Computed values

Within PBE+D3(BJ), ordered In0.25Ga0.75Te0.25Se0.75 (P3m1, no. 156) (remark: doubtful) is found to have a Voigt–Reuss–Hill shear modulus of 14.09 GPa, a Hill-averaged Young's modulus of 36.39 GPa, a C11 of 67.05 GPa, a C12 of 32.79 GPa, a C13 of 12.38 GPa and a C33 of 35.38 GPa. Within SCAN, MoHfS2Te2 (P3m1, no. 156) (+1.6% biaxial strain in the (0001) plane, other dimensions held) is found to have a calculated band-gap energy of 0.00 eV. TiPbO4 (Cmmm, no. 65) (+1.2% biaxial strain in the (001) plane) was studied in PBEsol, where its directionally averaged hole effective mass (harmonic mean) equals 1.791 m_0. zinc tin nitride (ZnSnN2) (Pca21, no. 29) was studied in rev-vdW-DF2 (remark: doubtful: it includes the strain energy of another functional's geometry), where its enthalpy of formation equals 0.07 eV per atom. Pr2CN2O2 (P-3m1) (-0.75% uniaxial strain along [11-20]) was studied in PBEsol, where its avg. transverse strain εT equals 0.240 %. MgCaB8 (Pmn21, no. 31) (-0.5% biaxial strain in the (001) plane) was studied in PBE, where its cell volume per atom equals 9.4 Å^3/atom. smithsonite (zinc carbonate) (R-3c, no. 167) (+1.5% biaxial strain in the (0001) plane) was studied in HSE06@PBE, where its calculated band-gap energy equals 5.83 eV. Cd4La (I4/mmm, no. 139) was studied in PET-OMAD-S (machine-learned potential), where its cell volume per atom equals 24.9 Å^3/atom. Within LDA, InZr2C MAX phase (P63/mmc, no. 194) (+1% biaxial strain in the (0001) plane) is found to have a strain-induced change in total energy of 2.760 meV/atom and an average in-plane stress (σxx + σyy)/2 (tensile > 0) of 2.992 GPa. Within PBEsol, MgCuZn2O4 (P3m1) (on the lattice of MgCdZn2O4) is found to have a calculated band-gap energy of 0.00 eV. ordered Si0.5Sn0.5 (Fm-3m, no. 225) was studied in PBE, where its calculated band-gap energy equals 0.00 eV. ZnBeTe2 (P3m1, no. 156) was studied in MACE-MPA-0 (machine-learned potential), where its cell volume per atom equals 26.3 Å^3/atom. TiSiN2O (Cc) (+0.5% uniaxial strain along [001]) was studied in PBE+rVV10L, where its calculated minimum vertical band gap equals 2.499 eV. Within GFN1-xTB (tight binding), NiCoSi4 (P4/mmm, no. 123) is found to have a lowest optical phonon frequency at Γ (imaginary shown as negative) of -40.38 cm-1. Sn2CuPt (P-3m1, no. 164) was studied in WC (remark: without LO-TO splitting), where its highest phonon wavenumber at q = 0 (without LO–TO splitting) equals 226 cm-1. Within PBEsol, ordered In0.5Ga0.25Al0.25N (Cm, no. 8) (+1.5% uniaxial strain along [100]) is found to have a calculated minimum vertical band gap of 0.440 eV. Experiment gives unstrained Bi4Pb7Se13 (monoclinic, C2/m) a band gap of 0.29 eV. Bi4Pb7Se13 (C2/m, no. 12) (+1% uniaxial strain along [100], other dimensions held) was studied in PBEsol, where its calculated minimum vertical band gap equals 0.434 eV. TaNbCN (P-6) was studied in PET-OMat-S (machine-learned potential), where its cell volume per atom equals 12.0 Å^3/atom. As measured, Zr0.5Ti0.5O2 (alloy, Pbcn) has a band gap of 3.65 eV (diffuse reflectance at room temperature). Within HSE06, ordered Zr0.5Ti0.5O2 (Cmmm, no. 65) is found to have a calculated band-gap energy of 3.59 eV. Within r2SCAN+D3(BJ)-ATM, Ti2NbHfO8 (Cmm2, no. 35) (+1.5% shear strain between [100] and [001]) is found to have a magnetic moment per atom of 0.08 μB/atom. Experiment gives Si (Fd-3m) a shear modulus of 66.7 GPa (298 K, Voigt-Reuss-Hill average), a Young's modulus of 160 GPa (300 K, nominal value), a Vickers hardness of 12 GPa and a longitudinal speed of sound of 9 km/s (anisotropic). Experiment gives Si (diamond, Fd-3m) a transverse speed of sound of 5845 m/s (298 K). Within PBE, Si (Ia-3) is found to have a Voigt–Reuss–Hill shear modulus of 60.32 GPa, a Hill-averaged Young's modulus of 145.4 GPa, an energy relative to the C2/m phase of 89.23 meV/atom, an empirically estimated Vickers hardness of 9.108 GPa, a vL (polycrystal) of 8.033 km s⁻¹ and a transverse wave speed cT in a polycrystalline solid of 4.893 km s⁻¹. LuTiAl2O6 (P4/mmm) (at 2.5 GPa) was studied in SCAN, where its magnetic moment per atom equals 0.10 μB/atom. Within rev-vdW-DF2, MgSnTe2 (P-6m2, no. 187) (at 1 GPa) is found to have a volumetric strain of -4.657 %. Hf3ZrC3P (Pmmm) was studied in rSCAN, where its calculated band-gap energy equals 0.00 eV.